First-principles data

| Formula | Space group | expt. | Functional | Volume [Å3/atom] |
|---|---|---|---|---|
| calcite-type vanadium borate | R-3c, rhombohedral | volume = 8.64 Å³/atom (diffraction) | BLYP | 9 |
| tetragonal strontium copper oxide (SrCu2O2) | I4_1/amd, tetragonal | - | BEEF-vdW | 16 |
| alpha-scandium | - | volume = 25.00 Å³/atom (diffraction) | r²SCAN+rVV10 | 25 |
| monoclinic barium pentatitanate | P2_1/c, monoclinic | volume = 11.77 Å³/atom (diffraction) | GGA-PBE | 12 |